DFT results

At the DFT (r2SCAN) level, CaPt intermetallic (Cmcm) shows a shear modulus of 29 GPa and a Young's modulus of 76 GPa.
At the r2SCAN, against HSE06's band edges level, a substitutional Sb impurity at the S site in Zn₄CdSe₄S (Imm2) shows a defect's acceptor level, above the valence-band top of 1.15 eV and a defect's deepest level, from the nearer band edge of 1.15 eV.
At the DFT (r2SCAN) level, a (10-12) slab of Ti₂CdN (titanium cadmium nitride) (P6₃/mmc) shows a surface energy of 1.92 J/m2.
According to r2SCAN, from the Fermi surface, LuNi2 Laves phase (Fd-3m) has a mean plasma frequency of 3.33 eV.
According to DFT (PBEsol), N at an interstitial site in Ni₆SiB₂ (Immm) has a binding energy of one added N atom of -1.98 eV, a volume that one added N atom takes up of 7.5 Å³ and a change of the cell's net moment with one N atom added of 0.00 μB.
According to DFT (r2SCAN), Sr₃Ga₂N₄ (strontium gallium nitride) (Pnna) has a shear modulus of 44 GPa and a Young's modulus of 114 GPa.
At the DFT (r2SCAN) level, FeGe₃ (iron germanide) (P-1) shows a volume of 15.8 Å³/atom.
At the DFT (r2SCAN) level, a (01-12) slab of Fe₂Co₃Si (iron cobalt silicide) (P-3m1) (slab: large) shows an adsorption energy of O by r2SCAN of -0.893 eV.
At the DFT (r2SCAN) level, Ag7Cu(P2O7)4 (C2) shows a net magnetic moment of 0.00 μB/atom.
According to r2SCANh, Lu6CuIn5O18 (Cm) has a theoretical band gap of 1.72 eV.
At the DFT (PBEsol) level, Ca₂Pd₃Al intermetallic (R-3m) shows a formation energy of -0.80 eV/atom.
At the r2SCAN+rVV10 level, BaTeS₃ (Pnma) shows a static permittivity that screens a point charge of 13.0.
According to DFT (r2SCAN), a (015) slab of WIr₂ intermetallic (Immm) has a work function of 4.90 eV.
Measurements on MgBa2B6O12 (R-3) find an optical gap of 6.97 eV (single crystal, UV transmission cut-off). At the hybrid DFT (HSE06) level, MgBa₂B₆O₁₂ (R-3) shows a theoretical band gap of 7.19 eV.
According to hybrid DFT (HSE06), TiGe₂O₆ (C2/c) has a theoretical band gap of 5.21 eV.
According to HSE06 with spin-orbit coupling, NbLiTeO₆ (R3) has a theoretical band gap of 3.94 eV.